Calculated properties

Task: estimate the r²SCAN+SOC result for MgSc2HfN4 (No. 10) (uniaxial ε_[100] = +3%, ε⊥ = 0) (remark: doubtful: the gap is so narrow that the bands may be crossed or inverted).
Answer: calculated smallest valence-to-conduction band gap at the same k-point 0.116 eV

Task: estimate the optB88-vdW result for HfSn2S6 (No. 148).
Answer: atomic volume 23.3 Å³ per atom

Task: estimate the Hartree-Fock+SOC result for AgLiHgSiS4 (No. 82) (remark: without LO-TO splitting).
Answer: highest optical phonon frequency at Γ 540 1/cm

Q: What does DFT (r2SCAN) give for PbSi3Ge4 (No. 160)?
A: The crystal density is 5.117 g/cm³, the mean nearest-neighbour distance is 2.433 Å, the length of lattice vector a is 4.039 Å, the unit-cell parameter c is 40.10 Å and the average nearest-neighbor distance at the 4-coordinate Pb site is 2.640 Å.

Task: estimate the DFT (r2SCAN) result for ordered Mo0.75W0.25O3 (No. 8) (+1.2% (001) biaxial strain).
Answer: E(ε) − E(0) 1.577 meV atom⁻¹ and mean in-plane stress σ∥ (positive = tensile) 1.335 GPa

Q: What does SevenNet-0 (machine-learned potential) give for strontium zinc oxide (SrZnO2) (No. 166) (-1.2% (0001) biaxial strain)?
A: The atomic volume is 19.3 Å³ per atom.
In the lab, unstrained SrZnO2 (Pnma) shows a volume of 13.90 Å³/atom (diffraction).

Q: What does SevenNet-0 (machine-learned potential) give for AgGa2SbTe2 (No. 119)?
A: The atomic volume is 31.3 Å³ per atom.

Q: What does r²SCAN+D3(BJ) give for NaAlS2 (No. 115)?
A: The calculated energy gap is 3.07 eV.

Q: What does DFT (r2SCAN) give for KLi2As (No. 59)?
A: The highest phonon frequency at q = 0 for the cell used in the calculation is 449.3 1/cm.

Task: estimate the PBEsol+D4 result for NaBrCl2 (P63/mmc).
Answer: ΔHf -1.10 eV atom⁻¹

Task: estimate the PET-MAD-S 1.6 (machine-learned potential) result for CsNa2BiBr6 (R3).
Answer: ΔHf -1.58 eV atom⁻¹

Task: estimate the DFT (LDA) result for W2Mo2SeS7 (No. 1) (remark: doubtful: it includes the strain energy of another functional's geometry).
Answer: ΔHf -1.00 eV atom⁻¹

Task: estimate the DFT-PBEsol result for Hf2Ti2O (No. 123) (in the Hf2Zr2O lattice).
Answer: lowest zone-center optical phonon frequency (negative if imaginary) 100.2 1/cm

Task: estimate the TM result for rutile-type tungsten dioxide (-0.5% (100) biaxial strain).
Answer: atomic volume 11.1 Å³ per atom
Experiment gives unstrained WO2 (P21/c) a volume of 11.09 Å³/atom (diffraction).

Task: estimate the DFT-PBEsol result for Ba4H4At3Br (No. 107).
Answer: atomic volume 28.1 Å³ per atom

Task: estimate the hybrid DFT (HSE06) result for Fe2PbO4 (No. 227) (remark: not the ground state).
Answer: ΔHf -1.39 eV atom⁻¹